First-principles data

Lu$_3$ScO$_6$ [R$\bar{3}$, no. 148] was studied in GGA-PBEsol, where its ΔE$_f$ equals -3.65 eV/atom.

Ba2ZnSeO6 [Fm-3m] was studied in r²SCAN, where its atomic volume equals 12.7 Å^3/atom.

Within r²SCAN, MoAu2 [P6/mmm] is found to have a ΔE$_f$ of 0.34 eV/atom.

As measured, C6H8N10O10 (P-1) has a = 6.713, b = 6.77, c = 8.138 Å (173 K, X-ray diffraction, on the paper's own axes). Within HSE06+D3, C$_6$H$_8$N$_{10}$O$_{10}$ [P$\bar{1}$, no. 2] (at 3 GPa) is found to have a unit cell dimension a of 6.483 Å, a b lattice parameter of 6.542 Å, a c of 7.796 Å, a mass density of 2.074 g/cc, an average distance from each atom to its closest neighbor of 1.200 Å and a shortest H–neighbor distance in the first coordination shell of 1.018 Å.

TaCo [Pm$\bar{3}$m, no. 221] (-1% biaxial strain in the (001) plane) was studied in LDA (remark: not the ground state), where its electronic density of states near the Fermi level (within about 0.2 eV) equals 1.457 states/eV per atom, its mean magnitude of the group velocity on the Fermi surface equals 3.686 10⁵ m/s and its largest atomic spin magnetic moment equals 0.000 Bohr magnetons.

Within r²SCAN, NiAg$_6$Al [P4/mmm, no. 123] is found to have an electronic density of states near the Fermi level (within about 0.2 eV) of 0.416 states/eV per atom, a G$_{Hill}$ of 32.51 GPa, a modulus of elasticity (Hill average) of 89.22 GPa, an elastic tensor component C$_{11}$ of 135.8 GPa, an elastic tensor component C$_{12}$ of 111.2 GPa and an elastic tensor component C$_{13}$ of 102.4 GPa.

Within r²SCAN, AlInS$_2$ [R$\bar{3}$m, no. 166] is found to have a ΔE$_f$ of -0.87 eV/atom.

Within PET-OMat-S (machine-learned potential), NaLa$_2$TlS$_4$ [P2/m, no. 10] is found to have a bulk modulus K of 39 GPa.

Within HSE, CrCo$_4$Ga$_3$ [P4/mmm, no. 123] (remark: doubtful: it includes the strain energy of another functional's geometry) is found to have a ΔE$_f$ of -0.01 eV/atom.

Au$_3$Sn [Pmmn, no. 59] was studied in BEEF-vdW, where its calculated band-gap energy equals 0.00 eV.

Nb$_8$Cd [I4/mmm, no. 139] was studied in HSE, where its electronic density of states near the Fermi level (within about 0.2 eV) equals 0.858 states/eV per atom.

Pb$_5$Se$_5$Te [C2/m, no. 12] was studied in GFN1-xTB (tight binding), where its G$_{Hill}$ equals 30.01 GPa, its modulus of elasticity (Hill average) equals 77.94 GPa, its Hill-averaged Poisson ratio equals 0.299, its isotropic aggregate V$_P$ equals 3.501 km s⁻¹, its polycrystalline shear wave velocity equals 1.876 km s⁻¹ and its θ$_D$ from elastic constants equals 206.4 K.

CrRh [Amm2, no. 38] was studied in GGA-PBEsol, where its bulk modulus K equals 283 GPa.

Within OFR2, SbP$_3$ [R3, no. 146] is found to have an optical transition energy (median) of 2.042 eV.

Within r²SCAN, Ta$_8$Ru [I4/mmm, no. 139] (+3% biaxial strain in the (100) plane) is found to have a c of 3.346 Å, a mass density of 15.90 g/cc, an average distance from each atom to its closest neighbor of 2.838 Å, a shortest Ta–neighbor distance in the first coordination shell of 2.822 Å, a longest Ta–neighbour distance in the first coordination sphere of 3.425 Å and an out-of-plane strain ε$_⊥$ for the (100) orientation of -3.189 %.

Within rMS-RPBEl, V7Rh [I4/mmm] (-3% biaxial strain in the (001) plane, other dimensions held) (remark: doubtful: the average over energy may be far from the value at the Fermi level itself, and can even change the other way) is found to have an electronic density of states near the Fermi level (within about 0.2 eV) of 0.816 states/eV per atom.